[DFT-PBE] alpha-tungsten: density of states N(E) averaged over approximately E_F ± 0.4 eV = 0.469 states/eV per atom
[DFT-PBEsol] elpasolite Cs2NaScF6 in Fm-3m: heat of formation = -3.34 eV atom⁻¹
[DFT-PBEsol] ordered Sn0.5Ge0.5 in R3m: mean atomic volume = 28.8 Å³ per atom
[DFT-r2SCAN] YPtGa3 in I-4m2, (100) surface, 6.1 Å film: density of states N(E) averaged over approximately E_F ± 0.2 eV = 0.452 states/eV per atom
[DFT-PBEsol] beta-yttrium disilicate in C2/m: mean atomic volume = 13.0 Å³ per atom [experimental value: volume = 12.92 Å³/atom (280 K, diffraction)]
[DFT-PBE] PtCu2 in P-3m1, Au substituting for Pt, 1 in 9 (remark: doubtful: the average over energy may be far from the value at the Fermi level itself, and can even change the other way): density of states N(E) averaged over approximately E_F ± 0.4 eV = 0.401 states/eV per atom
[SevenNet-0 (machine-learned potential)] In3PAs2 in Imm2: mean atomic volume = 28.3 Å³ per atom
[DFT (LDA)] orthorhombic germanium selenide, atomically thin sheet, 4 layers: electron affinity χ = 4.00 eV [experimental value: GeSe (Pnma): electron affinity = 4.27 eV (ionisation energy less the band gap)]
[DFT-PBEsol] Mn2SSe in R-3m, neutral S vacancy, 28-atom cell: average outward relaxation of the first-neighbor shell around the defect = -0.181 Å, largest host-atom relaxation distance = 0.184 Å
[r2SCAN+rVV10] GeSSe in P-3m1, Hf-for-Ge substitution (next to 6 S), 1 in 8: density of states N(E) averaged over approximately E_F ± 0.4 eV = 0.168 states/eV per atom
[DFT-PBEsol] ordered In0.25Al0.75N in P3m1, neutral vacancy on the N sublattice (site 3 of 4), 32-atom cell: average outward relaxation of the first-neighbor shell around the defect = 0.000 Å, largest host-atom relaxation distance = 0.070 Å
[DFT-PBE] awaruite (Ni3Fe): magnetization M = 1.21 μ_B/atom [experimental value: saturation moment per atom = 1.22 μB (single crystal, 300 K, atomically ordered, volume magnetization)]
[DFT (LDA)] CoNiSi4 in P4/mmm, (101) face, 6.2 Å film (remark: doubtful: it includes the strain energy of another functional's geometry): surface formation energy = 1.57 J/m²
[vdW-DF-cx] B2 cobalt aluminide in Pm-3m, (110) face, 6.0 Å film (remark: doubtful: it includes the strain energy of another functional's geometry): surface formation energy = 2.60 J/m²
[DFT-PBEsol] LiAgTe in F-43m, (110) face, 6.9 Å film: electron affinity χ = 3.63 eV
[PW91] D019 MoRh3, neutral vacancy on the Rh sublattice, 24-atom cell, Mo-rich (remark: doubtful: it includes the strain energy of another functional's geometry): defect formation enthalpy ΔH_f = 1.87 eV